Computed values

We ran PET-OMat-S (machine-learned potential) on PtCuIn4 [I422, #97] and found that its incompressibility is 86 GPa.

When Zn6SnO8 [Fm-3m, #225] is calculated with LDA+U (remark: doubtful), the harmonic average of the effective mass of holes over crystal directions is 0.974 m_e.

When Mg3Pb4S7 [R-3m, #166] is calculated with HSE06 hybrid DFT, the calculated band gap is 0.44 eV.

When Hf2RhCu3 [P4mm] is calculated with DFT (PBEsol), the average volume per atom is 14.9 Å³ per atom.

We ran HSE06 hybrid DFT on RhSn2 [I4/mcm, #140] (ε_biax = +3% in the (110) plane, all other strains zero) and found that its calculated band gap is 0.00 eV. In experiments on unstrained RhSn2 (C16, I4/mcm), the band gap is 0 eV (a metal, no gap).

When BeO [P42/mnm] is calculated with Tersoff (force field), the lowest zone-centre optic mode frequency (negative when imaginary) is 189.5 1/cm.

We ran DFT (PBEsol) on MoNi2 [C2/c, #15] (remark: without LO-TO splitting) and found that its top zone-centre optical mode is 275 1/cm.

We ran r2SCAN+rVV10 on ferroelectric LiNbO3 ((0001)-plane biaxial strain: +0.5%) and found that its average volume per atom is 10.5 Å³ per atom. As measured, unstrained LiNbO3 (R3c) has a volume of 10.62 Å³/atom (300 K, diffraction).

We ran r2SCAN+rVV10 on CdB2SiO6 [R-3, #148] and found that its E_form is -2.49 eV per atom.

When Nb3Mo3AlSn [R3] is calculated with DFT (PBEsol), the E_form is -0.20 eV per atom.

When PdIn6 [P4/mmm] is calculated with r2SCAN meta-GGA, the D_calc is 7.710 g/cm3, the mean distance to the closest neighbouring atom is 2.913 Å, the lattice constant a is 4.533 Å, the unit cell dimension c is 8.337 Å and the ⟨d⟩ from the Pd site to its 8 NNs is 2.796 Å.

We ran HSE06+D3(BJ) on Hf3SSe5 [P3m1] and found that its calculated band gap is 1.14 eV.

We ran AM05 on ZnO2 [Pa-3, #205] ((001)-plane biaxial strain: -3%) and found that its elastic strain energy is 15.88 meV atom⁻¹ and its average in-plane normal stress (+ tensile, − compressive) is -9.272 GPa.

When B2Al2N3As [Pmm2, #25] is calculated with HSE06 hybrid DFT, the lowest zone-centre optic mode frequency (negative when imaginary) is -172.0 1/cm.

We ran HSE06 hybrid DFT on AuCuInGaTe2Se2 [P1, #1] and found that its E_form is -0.44 eV per atom.

When In4As3Bi [Amm2, #38] is calculated with r2SCAN meta-GGA, the E_form is -0.27 eV per atom.